Simulation summary

formula & space group & system & experimental value & theory & remark & theoretical Eg^dir [eV] \\
\hline
cubic strontium zirconium oxide & Pm-3m & - & - & SCAN & - & 4.176 \\
tetragonal barium titanium oxide & - & under biaxial strain of -1% in the (001) plane & unstrained BaTiO3 (tetragonal, P4mm): smallest direct gap 3.13 eV (single crystal, 298 K, from k^2 extrapolation, optical absorption edge) & DFT (PBEsol) & - & 2.287 \\
lanthanum bismuth aluminum oxide LaBiAl2O6 & R32 & - & - & HSE06@PBE & - & 3.955 \\
beta-H2CdO2 & - & under biaxial strain of -2.4% in the (0001) plane & - & DFT-LDA & - & 2.188 \\
ordered SrZr0.5Hf0.5O3 & P4mm & - & - & HSE06@PBE & - & 5.727 \\
cubic rubidium hexaiodostannate(IV) & - & under biaxial strain of +2.4% in the (001) plane & - & HSE06 hybrid DFT & - & 0.911 \\
CdZnGeO4 & Pmma & on the lattice of CdZnSnO4 & - & HSEsol & - & 1.663 \\
Ag2AlInTe4 & I-4 & - & - & PBEsol+U & - & 0.550 \\
ZnSe & R3m & - & ZnSe (F-43m): band gap 2.8 eV (bulk) & mBJ & - & 2.894 \\
ordered In0.5Ga0.5As & P3m1 & under biaxial strain of -1.6% in the (0001) plane & In0.5Ga0.5As (alloy, F-43m): band gap 0.72 eV (polycrystal, 300 K, direct, n = 5e16 to 2.5e18 cm-3, photoconductivity) & PBE0 & - & 1.048 \\
KAlGeO4 & P31c & - & - & DFT (PBEsol) & - & 3.800 \\
ordered Mg0.8Cd0.2Se & R3m & - & - & r2SCAN meta-GGA & - & 2.264 \\
trigonal Se & P3121 & +2% biaxial strain in the (0001) plane & unstrained Se (P3221): smallest direct gap 1.95 eV (at an unstated temperature) & DFT-LDA & doubtful: it relaxed to a cell whose proportions differ from the given one's by over 8% & 0.467 \\
ordered Sn0.5Ge0.25Si0.25O2 & C2 & -1.5% [100] uniaxial strain & - & HSE06@PBE & - & 4.427 \\
MgSn3O4 & Cm & +2.4% uniaxial strain along [001] & - & PBE0@PBE & - & 2.753 \\
ordered Mg0.5Zn0.5Cl2 & C2/m & under biaxial strain of +1.6% in the (100) plane & - & HSE06@PBE & - & 5.681 \\
Ga5AlN6 & P3m1 & - & - & PBE0@PBE & - & 4.143 \\
ordered Cd0.5Zn0.5S & Cm & +1% strain along [001], no Poisson relaxation & - & HSE06@PBE & - & 2.488 \\
SrCaAsI & Pmm2 & - & - & DFT-LDA & - & 0.933 \\
InGa2N3 & I-4m2 & +2% biaxial strain in the (001) plane & - & GW (G0W0 from PBE) & - & 1.349 \\
B2PSb & R3m & - & - & PBEsol+D3 & - & 1.555 \\
GeP (germanium monophosphide) & - & 2D sheet & - & r2SCAN meta-GGA & - & 2.143 \\
TiAsCl & P3m1 & -1% biaxial strain in the (0001) plane & - & PBEsol0 & - & 2.115 \\
BAl2Sb3 & I-4m2 & - & - & GLLB-SC & - & 0.248 \\